Calculated properties

WReSSe3 (space group P3m1) | DFT-r2SCAN | electronic density of states near the Fermi level (within about 0.2 eV) 0.463 states/eV per atom
VPtSi (space group F-43m) | DFT-PBE | net spin moment 0.33 Bohr magnetons per atom
ordered Hf0.5Ti0.5NbN2 (space group P2/m) | MACE-MPA-0 (machine-learned potential) (remark: without LO-TO splitting) | highest optical phonon frequency at Γ 548 cm^-1
NiMn (space group P4/mmm), +1.5% uniaxial strain along [001] | DFT-PBEsol | maximum atom-resolved spin moment 2.673 Bohr magnetons | elastic strain energy 1.375 meV per atom | axial stress under uniaxial loading (tensile positive) 2.899 GPa
MgLa2P2Te (space group P-6m2) | PET-OMat-S (machine-learned potential) | enthalpy of formation -1.07 eV/atom
Zn2AsH (space group P4/mmm) | PET-OMAD-S (machine-learned potential) | enthalpy of formation 0.12 eV/atom
ordered In0.4Al0.6N (space group R3m), +2% biaxial strain parallel to (0001) | DFT-PBEsol | average volume per atom 12.8 Å³ per atom
ordered Hf0.25Ti0.25Zr0.5O2 (space group P-42m), +3% strain along [001], no Poisson relaxation | DFT-PBE (remark: doubtful) | longest center-to-vertex distance in the O coordination polyhedron 2.184 Å
VSnS2Se2, ultrathin sheet | DFT-PBE | electron work function 5.66 eV
NbCo (space group Pm-3m) | DFT (LDA) (remark: doubtful) | average volume per atom 13.4 Å³ per atom
IrCu3Al8 (space group C222) | MS2 | electronic density of states near the Fermi level (within about 0.4 eV) 0.363 states/eV per atom
ordered CdSe0.5Te0.5 (space group R3m) | PET-MAD-S 1.6+D3(BJ) (machine-learned potential) | B0 44 GPa
Fe3Co2Ni (space group P-3m1) | EAM (force field) | GH 59.23 GPa | isotropic Young's modulus in the Voigt–Reuss–Hill (VRH) scheme 158.9 GPa | elastic stiffness constant C11 294.2 GPa | elastic stiffness constant C12 120.9 GPa | elastic stiffness constant C13 86.87 GPa | elastic stiffness constant C33 330.0 GPa
NbTiN2Br2 (space group P-6m2) | DFT-PBEsol | electronic density of states near the Fermi level (within about 0.2 eV) 0.414 states/eV per atom
Cd3B2Ge3C2 (space group P-6m2) | DFT-PBE | electronic density of states near the Fermi level (within about 0.2 eV) 0.330 states/eV per atom
NaMg14V (space group P-6m2) | DFT-PBEsol | enthalpy of formation 0.12 eV/atom
ScAl3O6 (space group Cm) | DFT-HSE06 | calculated band gap Eg 6.22 eV
YbMg2SbBi (space group P3m1), under uniaxial strain of -0.75% in the [0001] direction | SCAN | average volume per atom 28.3 Å³ per atom
Lu4AsPSe3 (space group P-6m2) | vdW-DF-cx | calculated band gap Eg 0.00 eV
ordered Al0.25In0.25Ga0.5As (space group P-4m2), under uniaxial strain of -2.25% in the [110] direction | MACE-MPA-0 (machine-learned potential) | elastic strain energy 1.673 meV per atom | axial stress under uniaxial loading (tensile positive) -0.967 GPa
TiTa4NbC6 (space group P3m1), under uniaxial strain of +2.4% in the [0001] direction | DFT-PBEsol | calculated band gap Eg 0.00 eV
Ge2As2Te5 (space group P-3m1), -1.2% biaxial strain parallel to (0001) | r²SCAN+rVV10 | effective mass of electrons 0.07 m₀
Ti2Ni (space group I4/mcm) | DFT-PBEsol | average volume per atom 14.3 Å³ per atom; vs measured: Ti2Ni (Fd-3m): volume 14.94 Å³/atom (diffraction)
ordered Mo0.4W0.6 (space group C2/m) | DFT-PBEsol | electronic density of states near the Fermi level (within about 0.2 eV) 0.496 states/eV per atom